Computed values

Q: What does HSE06 hybrid DFT give for K<sub>4</sub>GaBr<sub>5</sub> (I4, tetragonal) ((001) in-plane biaxial strain of +2%)?
A: The calculated band gap is 4.41 eV.

Q: What does MACE-MPA-0 (machine-learned potential) give for Sr<sub>2</sub>HfS<sub>4</sub> (I4/mmm, tetragonal)?
A: The lowest zone-center optical phonon frequency (negative if imaginary) is -35.19 cm^-1.

Q: What does mTASK give for ordered InPSTe<sub>2.5</sub>Se<sub>0.5</sub> (P1, triclinic)?
A: The calculated band gap is 1.68 eV.

Task: estimate the HISS+SOC result for Ta<sub>3</sub>Si<sub>4</sub> (I4/mmm, tetragonal).
Answer: density of states within about 0.2 eV of the Fermi energy 0.299 states/eV per atom

Task: estimate the DFT (PBEsol) result for K2CaH3F (Immm) (+1% biaxial strain in the (001) plane).
Answer: lowest zone-center optical phonon frequency (negative if imaginary) 62.36 cm^-1

Task: estimate the DFT (PBEsol) result for Ta<sub>2</sub>Hf<sub>5</sub> (I4/mmm, tetragonal).
Answer: ΔE<sub>f</sub> 0.10 eV per atom

Task: estimate the r²SCAN+SOC result for CdSnS2 (C2/m) (on the lattice of PbSnS2).
Answer: calculated E<sub>g</sub>^dir 1.053 eV

Task: estimate the PBEsol+SOC result for Mn<sub>2</sub>Sb (P4/nmm, tetragonal) (remark: not the ground state).
Answer: magnetization M 1.61 μB per atom
Measurements on it find a saturation moment per atom of 0.553 μB (polycrystal, SQUID magnetometry).

Q: What does DFT (PBEsol) give for Y<sub>5</sub>B (R-3m, rhombohedral)?
A: The arithmetic mean of the Voigt and Reuss shear moduli is 13.16 GPa, the E<sub>VRH</sub> is 35.82 GPa, the elastic stiffness c11 is 59.23 GPa, the elastic stiffness c12 is 47.50 GPa, the elastic stiffness c13 is 22.56 GPa and the elastic stiffness c33 is 82.22 GPa.

Task: estimate the DFT (PBEsol) result for Al5P4As (I-4) (at 1.5 GPa).
Answer: calculated band gap 1.38 eV

Q: What does r2SCAN meta-GGA give for Zn<sub>2</sub>Sc<sub>2</sub>Zr (I4/mmm, tetragonal) (cell parameters taken from Mg<sub>2</sub>Sc<sub>2</sub>Zr)?
A: The density of states within about 0.2 eV of the Fermi energy is 0.885 states/eV per atom, the Drude ħω_p (rms average over x, y and z) is 3.445 eV, the intraband plasma energy for polarisation parallel to the basal plane is 3.812 eV, the Drude plasma energy ħω_p along the c axis is 2.557 eV, the bulk resistivity × MFP, directional mean is 15.43 10⁻¹⁶ Ω m² and the basal-plane resistivity scaling figure of merit (ρ<sub>0λ</sub>) is 12.61 10⁻¹⁶ Ω m².

Q: What does OFR2 give for CaAg<sub>3</sub>B (P-6m2, hexagonal) (cell parameters taken from CaPt<sub>3</sub>B)?
A: The density of states within about 0.2 eV of the Fermi energy is 0.415 states/eV per atom.

Task: estimate the r²SCAN+D3(BJ) result for ordered Hf<sub>0.5</sub>Zr<sub>0.5</sub>S<sub>2</sub> (P2/m, monoclinic) ((001) in-plane biaxial strain of -0.8%).
Answer: strain energy 1.013 meV atom⁻¹ and average in-plane stress (σ<sub>xx</sub> + σ<sub>yy</sub>)/2 (tensile > 0) -0.815 GPa

Q: What does PET-OMat-S (machine-learned potential) give for ZrCoNiZn (F-43m, cubic) (uniaxial [111] strain of +0.5%)?
A: The lowest zone-center optical phonon frequency (negative if imaginary) is 151.6 cm^-1.

Task: estimate the optB88-vdW result for Y3AuAl3Ge2 (P-62m).
Answer: density of states within about 0.2 eV of the Fermi energy 0.491 states/eV per atom

Task: estimate the r2SCAN meta-GGA result for D019 Fe<sub>3</sub>Sn (P6<sub>3</sub>/mmc, hexagonal) (+3.6% [11-20]/[0001] shear strain).
Answer: mean nearest-neighbor separation 2.543 angstrom and maximum first-shell bond length around iron 3.011 angstrom

Task: estimate the DFT (PBEsol) result for YHf2NbO8 (I-4).
Answer: ΔE<sub>f</sub> -3.35 eV per atom

Q: What does MACE-MPA-0 (machine-learned potential) give for L21 MnCu<sub>2</sub>Al?
A: The ΔE<sub>f</sub> is -0.14 eV per atom.

Task: estimate the DFT (PBEsol) result for TiWO<sub>5</sub> (Amm2, orthorhombic).
Answer: cell volume per atom 12.9 Å3/atom

Q: What does HISS give for ScRhNiZn (F-43m, cubic)?
A: The calculated band gap is 0.00 eV.

Task: estimate the DFT (PBEsol) result for In<sub>3</sub>NPAs (P3m1, trigonal).
Answer: ΔE<sub>f</sub> 0.05 eV per atom

Q: What does DFT-LDA give for ordered NaSe<sub>0.5</sub>S<sub>0.5</sub> (P6<sub>3</sub>mc, hexagonal)?
A: The arithmetic mean of the Voigt and Reuss shear moduli is 14.76 GPa, the E<sub>VRH</sub> is 38.18 GPa, the maximum zone-centre phonon frequency ω<sub>max</sub> of the modelled cell is 344.0 cm^-1, the energy of mixing ΔE<sub>mix</sub> (reference states: NaSe and NaS, both in space group P63/mmc) is 11.48 meV atom⁻¹, the isotropic Poisson ratio (VRH) is 0.293 and the longitudinal sound speed in the polycrystalline material is 4.110 km s⁻¹.

Q: What does DFT (PBEsol) give for BaLa<sub>2</sub>Cd (P4mm, tetragonal)?
A: The B<sub>0</sub> is 24 GPa.

Task: estimate the DFT-LDA result for ordered HgSe<sub>0.25</sub>Te<sub>0.75</sub> (R3m, rhombohedral).
Answer: cell volume per atom 32.4 Å3/atom